Computed values

Hf2CaBaO6 (space group I-42m) was studied in DFT-PBE, where its conduction-band effective mass equals 0.90 m_0.
MoN (space group P6_3mc) was studied in DFT-PBE (remark: without LO-TO splitting), where its ω_max(Γ) equals 707 cm⁻¹.
Within DFT-PBE, TiMg2GeO6 (space group R3) (in the Mg2SnGeO6 lattice) is found to have an average nearest-neighbor distance ⟨d_NN⟩ of 1.947 Å and a ⟨d⟩ from the Ti site to its 6 NNs of 2.017 Å.
Within DFT-r2SCAN, Te (space group P3_121) is found to have a G_Hill of 11.98 GPa, a Young's modulus E in the Hill approximation of 29.18 GPa, an elastic stiffness coefficient c11 of 22.08 GPa, an elastic stiffness coefficient c12 of 5.66 GPa and an elastic stiffness coefficient c13 of 17.85 GPa. As measured, it has a shear modulus of 15.5 GPa (trigonal, polycrystal, 293 K), a Young's modulus of 41 GPa, a C11 of 32.57 GPa (single crystal), a C12 of 9 GPa (single crystal, 293 K, ultrasonic) and a C13 of 24.5 GPa (single crystal).
Ti2ZrPb3O9 (space group Pmm2) was studied in PET-OMat-S+D3(BJ) (machine-learned potential), where its cell volume per atom equals 13.5 Å³ per atom.
Within DFT-PBE, Ru4Ge3C (space group R3) (remark: without LO-TO splitting) is found to have an ω_max(Γ) of 600 cm⁻¹.
Within rSCAN, AuTi3C (space group Pm-3m) is found to have a density of states within about 0.2 eV of the Fermi energy of 0.437 states/eV per atom, a G_Hill of 122.0 GPa, a Young's modulus E in the Hill approximation of 299.8 GPa, an elastic stiffness coefficient c11 of 390.0 GPa, an elastic stiffness coefficient c12 of 81.28 GPa and an elastic stiffness coefficient c44 of 104.2 GPa.
Within DFT-PBE, NiPtCo2Si4 (space group Pm) (under +4.5% shear between [100] and [010]) is found to have a calculated E_gap of 0.00 eV.